Calculated properties

SnO2 (P3_221), (0001) facet, 10.4 Å thick film / DFT-HSE06 / calculated direct band gap 3.322 eV [experiment: bulk SnO2 (P42/mnm): band gap = 3.64 eV]
Na2S (Pnma), (001) facet, 12.5 Å thick film / RPBE / calculated direct band gap 1.973 eV
thortveitite-type In2Ge2O7 (C2/m), (110) facet, 15.9 Å thick film / DFT-PBE / calculated direct band gap 1.646 eV [experiment: bulk In2Ge2O7 (C2/m): band gap = 4.43 eV]
alpha-quartz GeO2 (P3221), (0001) surface, 7.6 Å film / DFT-r2SCAN / calculated direct band gap 3.551 eV [experiment: bulk GeO2 (hexagonal, quartz type, P3121): band gap = 6.6 eV]
Cu2InAlO4 (R-3m), (11-20) facet, 4.6 Å thick film / DFT-PBE / calculated direct band gap 0.322 eV
Mg2ZnO3 (C2/m), (010) facet, 9.1 Å thick film / HSE06@PBE / calculated direct band gap 3.127 eV
Si3Ge2Sn (P3m1), (11-20) surface, 4.0 Å film, hydrogen-capped / DFT-PBEsol / calculated direct band gap 1.993 eV
PbSb2Te4 (R-3m), two-dimensional structure, 2 monolayers / DFT-HSE06 / calculated direct band gap 0.755 eV
2H-SnS2 (P-3m1), sheet, 3 layers / LDA (VWN) / calculated direct band gap 1.552 eV [experiment: bulk SnS2 (CdI2 type, P-3m1): smallest direct gap = 2.88 eV (single crystal, forbidden direct transitions, optical absorption)]
PbBr2 (Cmce), two-dimensional structure, 4 monolayers / rev-vdW-DF2 / calculated direct band gap 2.551 eV [experiment: bulk PbBr2 (Pnma): band gap = 4.23 eV (from exciton spectrum)]
hexagonal ZnTe (P6_3mc), (10-10) facet, 11.1 Å thick film / HSE06@PBE / calculated direct band gap 2.557 eV [experiment: ZnTe (P63mc): band gap = 2.3 eV (nanostructure, micro-photoluminescence of single nanowires at room temperature)]
Sr2FeH6 (Fm-3m), (111) facet, 12.9 Å thick film / DFT-HSE06 (remark: doubtful) / calculated direct band gap 2.771 eV